α-bismuth telluride, -3% [112̄0] uniaxial strain / r²SCAN+D3(BJ) / average volume per atom: 34.6 Å³/atom; vs measured: unstrained Bi2Te3 (R-3m): volume 33.95 Å³/atom (diffraction)
Cd2 Ir3 Zr2 [R3̄m] / DFT-PBEsol / average volume per atom: 18.5 Å³/atom
NaSc2BiO6 [R3], at 4 GPa / revPBE0+SOC / average volume per atom: 12.5 Å³/atom
Al1 As1 Se1 Zn1 [R3m] / PET-OMAD-S (machine-learned potential) / average volume per atom: 22.6 Å³/atom
Rb4SnP2 [R-3m] / SevenNet-0 (machine-learned potential) / average volume per atom: 41.5 Å³/atom
ordered Hf₀.₂₅Zr₀.₇₅Zn [Im3̄m] / DFT (r2SCAN) / average volume per atom: 18.2 Å³/atom
Ta1 V1 W2 [Imm2] / DFT (r2SCAN) / average volume per atom: 15.7 Å³/atom
Al6 Cu2 Pt3 Rh1 [I4mm] / N12 / average volume per atom: 13.7 Å³/atom
TiTaCu4 [Immm] / HISS / average volume per atom: 13.3 Å³/atom
Ag8 Al1 [I4/mmm], biaxial ε_∥ = +3%, (110) plane / hybrid DFT (HSE06) / average volume per atom: 17.6 Å³/atom
Sn2Ge2STeSe2 [Pm] / DFT (LDA) / average volume per atom: 24.4 Å³/atom
Li2PbGeSe4 [I-42m] / DFT-PBEsol / average volume per atom: 23.1 Å³/atom
F4 In1 Y1 [C2/c] / DFT-PBEsol / average volume per atom: 18.6 Å³/atom
Hf1 O6 Sb1 Sc1 [P312] / SevenNet-0+D3(BJ) (machine-learned potential) / average volume per atom: 12.1 Å³/atom
NaClF [I4/mmm] / DFT-PBEsol / average volume per atom: 17.1 Å³/atom
In1 Pt2 W1 [P4/mmm] / hybrid DFT (HSE06) / average volume per atom: 16.3 Å³/atom